Simulation summary

crystal & symmetry & system & experiment & functional & remark & highest zone-center phonon frequency [cm-1] \\
\hline
Sb$_{2}$Ga$_{2}$S$_{5}$Se & C2, monoclinic & - & - & r2SCAN & without LO-TO splitting & 386 \\
Ag$_{4}$KCsRb$_{2}$S$_{4}$ & C2/m, monoclinic & biaxially strained by +2% in the (100) plane & - & HISS & without LO-TO splitting & 255 \\
AlGeTe$_{2}$ & R$\bar{3}$m, rhombohedral & - & - & vdW-DF & without LO-TO splitting & 217 \\
InRuMg$_{2}$ & Imm2, orthorhombic & - & - & PBEsol & without LO-TO splitting & 314 \\
BeBa$_{2}$N$_{2}$ & I4/mmm, tetragonal & under uniaxial strain of +1.5% in the [100] direction & - & PBEsol & without LO-TO splitting & 1175 \\
Rh & P6$_{3}$/mmc, hexagonal & - & - & PBEsol & without LO-TO splitting & 254 \\
ZnHgSeTe & R3m, rhombohedral & - & - & PBEsol & without LO-TO splitting & 174 \\
ZnPb$_{3}$Se$_{2}$Te$_{2}$ & R$\bar{3}$m, rhombohedral & - & - & PET-OMAD-S (machine-learned potential) & without LO-TO splitting & 145 \\
ordered Sn$_{0.5}$Ge$_{2.5}$C & R3m, rhombohedral & biaxially strained by -0.75% in the (0001) plane & - & PET-OMAD-S (machine-learned potential) & without LO-TO splitting & 803 \\
InZn$_{3}$AgS$_{5}$ & P1, triclinic & at p = 1 GPa & - & PBEsol & without LO-TO splitting & 349 \\
Pt$_{3}$Ni & Pmmm, orthorhombic & in the unit cell of NiCu$_{3}$ & - & EAM (force field) & without LO-TO splitting & 291 \\
SnTi$_{2}$SSe$_{5}$ & P3m1, trigonal & in the unit cell of Hf$_{2}$SnSSe$_{5}$ & - & r2SCAN+D3(BJ) & without LO-TO splitting & 297 \\
Hf$_{3}$CN$_{2}$ & I4/mmm, tetragonal & - & - & r2SCAN & without LO-TO splitting & 583 \\
TiY3N4 & Pm & - & - & PET-OMAD-S (machine-learned potential) & without LO-TO splitting & 588 \\
β-WSi$_{2}$ & - & uniaxial [1$\bar{1}$00] strain of +1%, laterally clamped & WSi2 (I4/mmm): highest zone-centre phonon = 450 cm⁻¹ (film, Raman scattering) & r2SCAN & without LO-TO splitting & 419 \\
CuIr2 & P-3m1 & - & - & PET-OMat-S (machine-learned potential) & without LO-TO splitting & 237 \\
Zn$_{3}$HgS$_{2}$Te$_{2}$ & P3m1, trigonal & - & - & Stillinger-Weber (force field) & without LO-TO splitting & 418 \\
TaN$_{2}$F$_{4}$ & P$\bar{1}$, triclinic & - & - & rVV10 & without LO-TO splitting & 2314 \\
GaZn$_{2}$Ca$_{3}$ & P4/mmm, tetragonal & biaxially strained by -1% in the (100) plane & - & r2SCAN & without LO-TO splitting & 182 \\
chalcopyrite CuAlS2 & I-42d & - & highest zone-centre phonon = 446 cm⁻¹ (single crystal, 300 K, Raman scattering) & PBEsol & without LO-TO splitting & 436 \\
W$_{4}$Ti & R$\bar{3}$m, rhombohedral & in the unit cell of TiTa$_{4}$ & - & r2SCAN & without LO-TO splitting & 238 \\
AlHgTeI & P3m1, trigonal & - & - & SevenNet-0 (machine-learned potential) & doubtful: it relaxed to a cell whose proportions differ from the given one's by over 8%; without LO-TO splitting & 405 \\
BaCuP & P63/mmc & - & - & HSE06 & without LO-TO splitting & 227 \\
NbZr$_{3}$Hf$_{2}$N$_{6}$ & P$\bar{6}$2m, hexagonal & - & - & SevenNet-l3i5 (machine-learned potential) & without LO-TO splitting & 729 \\